Simulation summary

Compound, Space group, System, Method, Remark, Computed electronic band gap [eV], measured
ordered Cd0.5Zn0.5S0.5Se0.5, #156, "(0001) in-plane biaxial strain of -2.25%, no out-of-plane cell relaxation", DFT (LDA), -, 0.57, "Cd0.5Zn0.5S0.5Se0.5 (wurtzite, P63mc): band gap 2.45 eV (film, 300 K, optical transmission)"
In3PAsSb, #156, -, SCAN, -, 0.00, -
La2Ag3Au3Al4, #38, -, r2SCAN+D3(BJ), -, 0.00, -
MgZn6O7, Imm2, "+3% biaxial strain in the (001) plane, other dimensions held", PBE+D3(BJ), -, 0.99, -
ordered Sc0.6Ga0.4N, #139, -, BLYP, -, 0.49, -
Fe2In, #65, -, DFT-PBEsol, not the ground state, 0.00, -
ScAl3O6, Cm, +0.5% biaxial strain in the (100) plane, DFT-PBE, -, 4.35, -
Ga2AlPAs2, #6, -, HSE06@PBE, -, 1.84, -
GaAl2As3, #9, -, DFT-r2SCAN, -, 1.81, -
lonsdaleite (C), P63/mmc, -, DFT (LDA), -, 3.20, C (phase not stated): band gap 5.4 eV
ordered PbS0.25Se0.25Te0.5, #5, -, r2SCAN+rVV10, -, 0.82, -
rock-salt BaTe, -, -, PBE0@PBE, -, 2.97, -